Calculated properties

Within r²SCAN, cubic Mg1 Pt1 Sn1 in F4̄3m is found to have a volume per atom of 20.8 A^3/atom.
Within r²SCAN, Ba2HgO2Cl2 in Cmce is found to have a volume per atom of 23.9 A^3/atom.
Within r²SCAN, rhombohedral Ho1 N2 Zr1 in R3̄m is found to have a volume per atom of 13.0 A^3/atom.
Within r²SCAN, orthorhombic ordered Cs₁.₅Na₀.₅WO₄ in Pmn2₁ is found to have a volume per atom of 21.0 A^3/atom.
Within r²SCAN+rVV10, AcPaO4 in Cmc21 is found to have a volume per atom of 16.8 A^3/atom.
In the lab, Ni3Sb (Pmmn) shows a volume of 13.02 Å³/atom (diffraction). Ni3Sb in Pmmn was studied in r²SCAN, where its volume per atom equals 12.5 A^3/atom.
As measured, Cu1 Ga2 (P4/mmm) has a volume of 15.59 Å³/atom (diffraction). cubic Cu1 Ga2 in Fm3̄m was studied in r²SCAN, where its volume per atom equals 15.8 A^3/atom.
half-Heusler ZrRuSb was studied in r²SCAN+rVV10, where its volume per atom equals 20.8 A^3/atom.
In the lab, SmAlO3 (Pnma) shows a volume of 10.46 Å³/atom (diffraction). Within r²SCAN, rhombohedral samarium aluminate is found to have a volume per atom of 10.4 A^3/atom.
Within r²SCAN+rVV10, tetragonal As1 O4 Rh1 in I4₁md is found to have a volume per atom of 9.9 A^3/atom.
Experimentally, Ag3 Cs1 S2 (C2/m) has a volume of 24.09 Å³/atom (diffraction). Within r²SCAN, monoclinic Ag3 Cs1 S2 in C2/m is found to have a volume per atom of 24.4 A^3/atom.
In experiments on CaHPO4 (P1), the volume is 11.05 Å³/atom (diffraction). Within GGA-PBEsol, CaHPO4 in P21 is found to have a volume per atom of 11.3 A^3/atom.